Calculated properties

ZnNa2PH(100) surface (space group P2_1/m), 12.0 Å thick by hybrid DFT (HSE06) -> calculated energy gap 1.61 eV
Heusler ScPd2Sn (space group Fm-3m), (110) surface, 4.6 Å film by hybrid DFT (HSE06) -> calculated energy gap 0.00 eV [experiment: bulk ScPd2Sn (Fm-3m): band gap = 0 eV (a metal, no gap)]
IrY2Si(010) surface (space group Amm2), 4.1 Å thick by HSE12 -> calculated energy gap 0.00 eV
Mo3Ti2Si3(010) surface (space group Ibam), 9.7 Å thick by DFT (r2SCAN) -> calculated energy gap 0.00 eV